With PET-OMat-S (machine-learned potential), we obtain for CdZn7S5Se3 in P3m1, no. 156 an E_f of -0.7 eV/atom.
With DFT-LDA, we obtain for Nb2Ag in I4/mcm, no. 140 (at the lattice parameters of Nb2Pd) (remark: doubtful: the average over energy may be far from the value at the Fermi level itself, and can even change the other way) a D(E) averaged from about 0.2 eV below to about 0.2 eV above EF of 1.119 states/eV per atom.
With GGA-PBEsol, we obtain for MgCdAg2Sc2Te6 in P1, no. 1 a polycrystalline shear modulus in the Voigt-Reuss-Hill approximation of 7.18 GPa, a Young's modulus E in the Hill approximation of 20.38 GPa, a highest Γ-point phonon frequency of the simulation cell of 252.0 cm⁻¹, a MgAgScTe3–CdAgScTe3 mixing energy (Cm endmembers as reference) of 0.271 meV/atom, a ν_VRH of 0.420 and a polycrystalline P-wave velocity of 3.205 km/s.
Calculations on alpha-LiMgP with DFT-LDA yield a volume per atom of 17 Å³/atom.
Calculations on HgIn4As4Se in R3m, no. 160 with GGA-PBEsol yield a lowest ω_opt(Γ) (< 0 if imaginary) of 21.68 cm⁻¹, a directionally averaged lattice thermal conductivity κL at 300 K of 3.335 W/mK, a κL (⊥ c, 300 K) of 4.235 W/mK and an orientation-averaged phonon thermal conductivity at 300 K for isotopically pure material of 3.343 W/mK.
With PBEsol+DMFT, we obtain for TiSe in P6_3/mmc, no. 194 (under uniaxial strain of -1% in the [0001] direction) a highest long-lived on-site d-electron moment in the paramagnetic (PM) phase of 0.201 μB, a largest instantaneous d-electron local moment of 1.655 μB and an effective mass enhancement of 1.304.
With GGA-PBEsol, we obtain for BeZnSeTe in P3m1, no. 156 (at p = 0.5 GPa) a directionally averaged lattice thermal conductivity κL at 300 K of 21.59 W/mK, a κL (⊥ c, 300 K) of 23.28 W/mK, a lattice thermal conductivity in the c direction at 300 K of 18.19 W/mK and an orientation-averaged phonon thermal conductivity at 300 K for isotopically pure material of 23.77 W/mK.
Calculations on BaNi in P6_3/mmc, no. 194 with r²SCAN (remark: doubtful) yield an average electron speed at the Fermi level of 2.423 10⁵ m/s.
Calculations on scheelite-type BaMoO4 in I4_1/a, no. 88 with r²SCAN yield an E_f of -2.8 eV/atom. In the lab, it shows a formation enthalpy of -1548 kJ/mol.
Calculations on BaSr3O4 in Pm-3m, no. 221 (biaxially strained by +1% in the (001) plane) with HSE yield a lowest ω_opt(Γ) (< 0 if imaginary) of 83.52 cm⁻¹.
With DD-RSH-CAM, we obtain for Sr2Ag2AsPO8 in Amm2 (+1% uniaxial strain along [010]) (remark: doubtful: the differences between the cells may be largely numerical noise or rounding) a calculated bandgap energy of 5.5 eV.
Calculations on rock-salt CaO (biaxially strained by -1% in the (110) plane) with rigid-ion Morse (force field) (remark: without LO-TO splitting) yield a highest Γ-point phonon frequency of 424 cm⁻¹. As measured, unstrained CaO (Fm-3m) has a highest zone-centre phonon of 311 cm⁻¹.